Computed values

orthorhombic Mg14ZnAl intermetallic (Amm2) | revTPSS (remark: doubtful: it includes the strain energy of another functional's geometry) | energy of formation: 0.01 eV per atom
cubic Li2InSn intermetallic (Fm-3m), at 2 GPa | PET-OMat-S (machine-learned potential) | volume: 18.9 Å³ per atom
Tl2AgTiF6 (Fm-3m), +1% biaxial strain in the (001) plane | PET-OMat-S (machine-learned potential) | energy relative to the unstrained cell: 0.491 meV/atom | mean in-plane stress, positive in tension: 0.425 GPa
cubic nickel disilicide (Fm-3m) | GFN1-xTB (tight binding) | elastic constant C11: 95.05 GPa | elastic constant C12: 97.96 GPa | elastic constant C44: 17.66 GPa
β-nickel monoaluminide | AM05 | longitudinal speed of sound in a polycrystal: 6.806 km/s | transverse speed of sound in a polycrystal: 3.627 km/s | elastic Debye temperature: 530.2 K
rhombohedral ZnPt2In3 intermetallic (R3m) | DFT (PBE) | volume: 21.5 Å³ per atom
SrCaCu2O4 (I4/mmm), +0.5% biaxial strain in the (001) plane | PW91 | density of states within about 0.2 eV of the Fermi level: 0.194 states/eV per atom | energy relative to the unstrained cell: 0.647 meV/atom | mean in-plane stress, positive in tension: 1.836 GPa
WCoAl2 (P4/mmm) | DFT (PBEsol) | theoretical band gap: 0.00 eV
orthorhombic TiSi2O6 (C222) | HSEsol | theoretical smallest direct gap: 6.102 eV
monoclinic platinum palladium silicide (PtPdSi2) (Cc), +1% biaxial strain in the (010) plane | MACE-MPA-0 (machine-learned potential) | volume: 15.1 Å³ per atom
Li6SiWS8 (P-42m) | DFT (PBE) | energy of formation: -0.99 eV per atom
tetragonal SiHfO4 (P4/nbm) | HSEsol | theoretical smallest direct gap: 5.798 eV
orthorhombic gallium scandium nitride (GaSc3N4) (Imma) | PET-OMat-S (machine-learned potential) | energy of formation: -1.45 eV per atom
tetragonal magnesium metagermanate (P4mm) | PBE+D3(BJ) (remark: without LO-TO splitting) | top optical phonon: 747 cm⁻¹ [measured: MgGeO3 (R-3): highest zone-centre phonon = 722 cm⁻¹ (powder, Raman and infrared spectroscopy)]
orthorhombic platinum molybdenum sulfide (PtMoS4) (Imma) | DFT (PBE) | density of states within about 0.4 eV of the Fermi level: 0.566 states/eV per atom
cubic potassium niobate | DFT (PBE) | volume: 13.1 Å³ per atom [measured: KNbO3 (P4mm): volume = 12.98 Å³/atom (diffraction)]